[DFT-r2SCAN] Ag3ZnIn8 (space group Pm-3m, no. 221): average volume per atom = 24 Å³ per atom
[PET-OMAD-S (machine-learned potential)] tellurium (space group P3121, no. 152): average volume per atom = 32 Å³ per atom; vs experiment: volume = 33.94 Å³/atom (diffraction)
[DFT-r2SCAN] ScTi2N2 (space group Immm, no. 71): average volume per atom = 12 Å³ per atom
[EAM (force field)] ordered Mo0.5W0.5Pt2 (space group P6/mmm, no. 191): average volume per atom = 16 Å³ per atom